Computed values

formula; symmetry; system; experiment; theory; remark; result
W₂B₃; Imm2, #44; -; -; r2SCAN meta-GGA; -; cell volume per atom 9.7 Å3/atom
FeCoSi; Pnma, #62; (010) facet, 5.6 Å thin film; -; DFT (PBEsol); -; "⟨dNN⟩ 2.339 Å; geometric slab thickness excluding atomic radii 4.152 Å; minimum nearest-neighbour distance 2.295 Å"
Tl₂SnO₃; Pnma, #62; neutral V_Tl center (4-fold site), periodic cell with 48 atoms; -; r2SCAN meta-GGA; -; "average displacement of first-nearest-neighbor atoms away from the defect site 0.104 Å; largest host-atom relaxation distance 0.581 Å"
LaPtPdIn; P6̄m2, #187; (112̄0) facet, 6.9 Å thin film; -; DFT (PBEsol); -; mean density of states in a window of roughly ±0.2 eV centred on EF 0.592 states/eV per atom
BaMgAuGe₂; F222, #22; -; -; HSE06 hybrid DFT; -; mean density of states in a window of roughly ±0.4 eV centred on EF 0.239 states/eV per atom
La₄Te₇; Cmm2, #35; Se_Te center (5-fold site), site fraction 1/21; -; HSE06 hybrid DFT; -; ΔE_sub -0.48 eV
HfS3; P21/m; Nb substituting for Hf, 1 in 12; -; optB88-vdW; doubtful: it includes the strain energy of another functional's geometry; ΔE_sub 1.87 eV
KFe₂Se₃; Cmcm, #63; (110) facet, 6.9 Å thin film; -; PBEsol+DMFT; -; "largest local d moment surviving at long times in the paramagnet 1.044 μB; largest equal-time local magnetic moment of any d shell 2.055 μB; quasiparticle mass enhancement factor m*/mb 2.550"
BaPtAl₂; Cmcm, #63; (001) facet, 3.7 Å thin film; -; HSE12s; -; calculated band gap 0.00 eV
Y₂SbTe; R3̄m, #166; neutral Oᵢ center, periodic cell with 28 atoms; -; MS-B86bl; -; mean density of states in a window of roughly ±0.4 eV centred on EF 0.326 states/eV per atom
Ta₃O₇F; Cmmm, #65; (010) facet, 5.3 Å thin film; -; r2SCAN meta-GGA; -; surface energy per unit area 1.55 J m⁻²
Cs2TiP2; Ibam; V substituting for Ti, 1 in 6; -; r2SCAN+rVV10; -; "total magnetic moment per cell 1 μB; maximum atom-resolved spin moment 0.814 μB"
Sc₂Se₃; P2₁/m, #11; (010) facet, 9.5 Å thin film; -; r2SCAN+D3(BJ)-ATM; -; CBM depth below vacuum 4.30 eV
Ta₂NbW₃Mo₆; Immm, #71; (001) facet, 13.4 Å thin film; -; HSE06 hybrid DFT; doubtful; mean density of states in a window of roughly ±0.2 eV centred on EF 0.459 states/eV per atom
Au; Im-3m; (311) surface, 12.2 Å film; Au (fcc, Fm-3m): work function 5.33 eV; r2SCAN meta-GGA; -; WF 5.25 eV
VSn2Se6; R-3; sheet, 1 layer; -; rVV10; "not the ground state; doubtful: the cells may differ in a second way, such as a distortion that only some of them made, so their differences needn't come from the stated change"; energy of cleavage 0.47 J m⁻²
LiLa₂NbO₆; P2₁/c, #14; (010) facet, 11.5 Å thin film; -; HSE06 hybrid DFT; -; CBM depth below vacuum 1.64 eV
La₂IrIn₈; Cmmm, #65; Sr_La center, site fraction 1/6; -; HSE06 hybrid DFT; -; mean density of states in a window of roughly ±0.4 eV centred on EF 0.336 states/eV per atom
Ba₃STeSe; P2/m, #10; -; -; PBEsol+D3(BJ); -; cell volume per atom 34.9 Å3/atom
SrH₄N₂; I4₁/amd, #141; (001) facet, 13.6 Å thin film; -; WC; doubtful: it includes the strain energy of another functional's geometry; surface energy per unit area 0.36 J m⁻²
Mg₂CuNiGe₂; -; (010) film, ~12 Å slab cut parallel to {001} of the tetragonal parent structure, with Zn occupying the outermost Mg sites; -; HSE06 hybrid DFT; -; calculated band gap 0.00 eV
ScFe₆Ge₄; R3̄m, #166; -; -; BEEF-vdW; not the ground state; "mean density of states in a window of roughly ±0.4 eV centred on EF 0.843 states/eV per atom; near-EF spin polarization -23.75 %; maximum atom-resolved spin moment 2.291 μB"
Zr₂TiN₂; C2/m, #12; -; -; r2SCAN+D3(BJ); -; mean density of states in a window of roughly ±0.2 eV centred on EF 0.388 states/eV per atom
Hf₂AgCu; P4mm, #99; neutral Bᵢ center, 32-atom supercell, elemental reference states; -; r2SCAN meta-GGA; -; formation energy E_f 0.52 eV
Y2PdGa; Fm-3m; -; -; DFT-LDA; -; wavenumber of the lowest-lying optical phonon at the Brillouin zone centre (negative if imaginary) 40.10 cm^-1
SrPtAs; I4₁md, #109; -; -; r2SCAN+rVV10+SOC; doubtful: it includes the strain energy of another functional's geometry; formation energy from the elements -1.12 eV/atom
YPt₄GaAl₂; R3̄m, #166; neutral V_Ga center, 32-atom supercell, elemental reference states; -; r2SCAN+D3(BJ)-ATM; doubtful: it includes the strain energy of another functional's geometry; formation energy E_f 1.33 eV
CaN₆; Fddd, #70; -; -; DD-r2SCANH; -; "calculated widest DOS gap near the Fermi level EF 6.425 eV; calculated HOMO-LUMO energy gap ΔEHL 6.425 eV"
Ru₄Co₃Au₂; Fmm2, #42; -; -; DFT (PBEsol); not the ground state; cell volume per atom 13.2 Å3/atom
Ga₂PSb; P1, #1; neutral V_Sb center (site 1 of 3), 24-atom supercell, elemental reference states; -; PET-OMat-S (machine-learned potential); -; formation energy E_f 2.18 eV
La₃ScO; Pm3̄m, #221; -; -; DFT (PBEsol); -; mean density of states in a window of roughly ±0.4 eV centred on EF 0.985 states/eV per atom
CdZr₃; Fmmm, #69; -; -; SevenNet-0 (machine-learned potential); -; "G_VRH 8.14 GPa; VRH Young's modulus 23.78 GPa; isotropic Poisson ratio (VRH) 0.461; aggregate compressional wave velocity VP 3.978 km/s; polycrystalline shear wave velocity 1.067 km/s; Debye temperature ΘD from the average sound velocity 128.6 K"